Calculated properties

- YRh4Ge2 [P42/mnm], (001) surface, 5.8 Å film: PBEsol surface energy 2.2 J/m2
- ZrMnPt2 [I-4m2], (100) surface, 7.8 Å film: PBEsol mean distance to the nearest neighbour 2.703 Å, distance between the film's outermost nuclei 5.798 Å, shortest distance between two atoms 2.695 Å
- MoPAs [C2/m]: HSE06 density of states within about 0.4 eV of the Fermi level 0.180 states/eV per atom
- chalcopyrite CuBS2, Zn_{Cu} center, 10% Zn substitution: PBEsol calculated widest gap near the Fermi level 1.520 eV, calculated gap between filled and empty levels 0.000 eV [observed: undoped CuBS2 (I-42d): band gap 3.61 eV (powder, UV-Vis diffuse reflectance)]
- CsRb3Pb4Br12 [Im-3m]: r²SCAN (remark: doubtful: the cell and its end members may not have kept one structure) energy of mixing from CsPbBr3 and RbPbBr3 in the Pm-3m structure -0.026 meV/atom
- In12Se3S [R-3m]: r²SCAN+rVV10 (remark: doubtful: it includes the strain energy of another functional's geometry) formation energy -0.3 eV/atom
- Nb4CoAs [P4/mcc], (101) surface, 5.9 Å film: r²SCAN calculated band gap 0.0 eV
- Ga3N2P (1 0 0) [Imm2], 5.1 Å slab: PBEsol ionization potential 5.4 eV
- AcZnPO (1 0 0) [P4/nmm], 6.1 Å slab: PBEsol ionization potential 3.8 eV
- In3GaSe2S2 [Pm]: SevenNet-0+D3(BJ) (machine-learned potential) shear modulus (Hill average) 13.96 GPa, Young's modulus (Hill average) 36.56 GPa, Poisson's ratio (Hill average) 0.309
- VCr8 (1 0 0) [I4/mmm], 12.7 Å slab: r²SCAN (remark: doubtful: a missing or small moment may come from starting with too little spin, or none) surface energy 4.1 J/m2
- InGa5AlSb7 [Cm], Sb_{Ga}⁰ center (site 4 of 5), supercell size: 28 atoms: r²SCAN mean outward shift of the defect site's first shell of neighbours 0.271 Å, largest shift of a host atom 0.353 Å